(11-20) In2AlAsSb2 surface in P3m1, t_film = 6.6 Å
functional: PBE
calculated smallest direct gap: 0.448 eV

TaAs in I41md, (100) surface, 3.5 Å film
functional: HSE06
calculated smallest direct gap: 0.543 eV

(10-10) Ga3PAs2 surface in P63mc, t_film = 3.4 Å
functional: HSE06@PBE
calculated smallest direct gap: 2.616 eV

MgZn2S3, (010)-oriented film, thickness ≈ 12 Å, indexed as {110} in the underlying cubic cell, Se substituted for the outermost S
functional: PBE0@PBE
calculated smallest direct gap: 4.063 eV

arsenious sulfide in P-1
functional: PBE+D3(BJ)
calculated smallest direct gap: 1.819 eV
experiment: As2S3 (phase not stated): smallest direct gap 2.9 eV (single crystal, 10 K, strong direct-transition edge, optical absorption)

(110) rutile magnesium difluoride surface in P42/mnm, t_film = 16.4 Å
functional: PBE0
calculated smallest direct gap: 8.960 eV
experiment: bulk MgF2 (P42/mnm): band gap 12.4 eV (reflectance)

sodium bismuth disulfide, (11-20)-oriented film, ~8 Å thick ({110} of the parent cubic lattice)
functional: HSE06
calculated smallest direct gap: 2.660 eV

(010) CuInSeS surface in Cc, t_film = 11.9 Å
functional: r2SCAN
calculated smallest direct gap: 0.778 eV
experiment: bulk CuInSeS (alloy, I-42d): band gap 1.2 eV

Sb2Se2Te in R-3m, 2D form, 2 layers thick
functional: HSE03
calculated smallest direct gap: 0.667 eV

CdAs, (010)-oriented film, ~8 Å thick
functional: PBE
calculated smallest direct gap: 0.752 eV

WMoS2Se2 in Pm, 2D form, 1-layer
functional: PBE+D3(BJ)
calculated smallest direct gap: 1.727 eV
experiment: WMoS2Se2 (alloy, P63/mmc): optical gap 1.74 eV (nanostructure, UV-Vis absorbance)

(110) NaCl-type calcium monotelluride surface, t_film = 4.5 Å
functional: PBEsol
calculated smallest direct gap: 2.336 eV